Computed values

Formula & Space group & Case & Theory & Remark & Mean atomic volume [Å3/atom] & experiment \\
\hline
NiSeO$_{3}$ & Pnma, orthorhombic & -1.5% (001) biaxial strain & r2SCAN & not the ground state & 11 & - \\
XeCl2 & I4/mmm & - & rVV10 & - & 39 & - \\
Pd$_{4}$InSn$_{2}$Sb & I4/mmm, tetragonal & - & PET-OMat-S (machine-learned potential) & - & 21 & - \\
YHfGe & P4/nmm, tetragonal & - & PBEsol & - & 22 & - \\
Fe$_{3}$IrN & Pm$\bar{3}$m, cubic & - & r2SCAN & doubtful & 11 & - \\
monoclinic NbTe$_{2}$ & C2/m, monoclinic & -1.5% (100) biaxial strain & r2SCAN & - & 27 & unstrained NbTe2 (C2/m): volume = 26.20 Å³/atom (diffraction) \\
Nb$_{5}$Pb & Cmmm, orthorhombic & -0.5% (010) biaxial strain & HSE06 & - & 19 & - \\
Nb3Ni2AgAl15 & Cm & - & PBEsol & - & 16 & - \\
Ag$_{2}$CoAl$_{3}$ & P3m1, trigonal & - & EAM (force field) & doubtful: it relaxed to a cell whose proportions differ from the given one's by over 8% & 16 & - \\
Lu$_{4}$CuIn$_{3}$ & P4/mmm, tetragonal & +2.4% (001) biaxial strain & r2SCAN & - & 24 & - \\
γ-MnO$_{2}$ & C2/m, monoclinic & - & HISS & not the ground state & 9 & volume = 9.73 Å³/atom (diffraction) \\
L12 PtCu$_{3}$ & - & -1% (110) biaxial strain & EAM (force field) & - & 12 & - \\
Au2Ag6As & Immm & - & r2SCAN & - & 18 & - \\
Mg$_{4}$Sn$_{3}$Se$_{5}$Te$_{2}$ & R3m, rhombohedral & - & r2SCAN & - & 25 & - \\
Sr$_{3}$Ag$_{2}$Zn$_{2}$P$_{4}$ & P$\bar{3}$m1, trigonal & +1.2% (10$\bar{1}$0) biaxial strain & PET-OMat-S (machine-learned potential) & - & 23 & - \\
Ag3PS4 & I-42m & -2% biaxial strain in the (001) plane & r2SCAN & - & 21 & unstrained Ag3PS4 (Pmn21): volume = 21.32 Å³/atom (diffraction) \\
Sr$_{3}$Ga & P4/mmm, tetragonal & - & TM & - & 40 & - \\
AgCu4NiSn2 & Pm & -1% biaxial strain in the (010) plane & PBEsol & - & 14 & - \\
MgTi$_{2}$O$_{4}$ spinel & Fd$\bar{3}$m, cubic & -2.4% (111) biaxial strain & SOGGA & - & 10 & - \\
C$_{7}$H$_{5}$Br$_{2}$NO$_{2}$ & P$\bar{1}$, triclinic & uniaxial [001] strain of -2% & rVV10 & - & 12 & unstrained C7H5Br2NO2 (P-1): volume = 12.35 Å³/atom (293 K, diffraction) \\
Pb2VO4 & I4/mmm & - & PET-OMat-S (machine-learned potential) & - & 14 & - \\
ErSBr & Pmmn & - & rVV10 & - & 29 & - \\
USn$_{3}$ & P4/mmm, tetragonal & +3% (110) biaxial strain & PBEsol & - & 25 & unstrained USn3 (Pm-3m): volume = 24.38 Å³/atom (diffraction) \\
tetragonal CaTiO3 & I4/mcm & - & PBEsol & - & 11 & volume = 11.76 Å³/atom (298 K, diffraction) \\
GeSiO$_{3}$ & Pm$\bar{3}$m, cubic & - & MACE-MPA-0 (machine-learned potential) & - & 10 & - \\
Co$_{3}$Ni$_{4}$ & I4/mmm, tetragonal & uniaxial [001] strain of +2.4% & PBEsol & - & 10 & - \\
Zr$_{2}$CoPtCu$_{2}$Ga$_{2}$ & P$\bar{4}$m2, tetragonal & - & MACE-MPA-0 (machine-learned potential) & doubtful: it relaxed to a cell whose proportions differ from the given one's by over 8% & 15 & - \\
PtRh$_{3}$Al$_{4}$ & Im$\bar{3}$m, cubic & - & OFR2 & - & 13 & - \\
K$_{2}$AuGaF$_{6}$ & C2/m, monoclinic & - & r2SCAN & - & 18 & - \\
BiCrO3 & R3c & - & r2SCAN & not the ground state & 12 & BiCrO3 (C2/c): volume = 11.78 Å³/atom (7 K, diffraction) \\
In$_{8}$N$_{7}$Sb & P$\bar{4}$m2, tetragonal & - & LDA & - & 17 & - \\
Hf2RuAl3 & P63/mmc & +1.2% uniaxial strain along [11-20] & HSE06 & - & 17 & - \\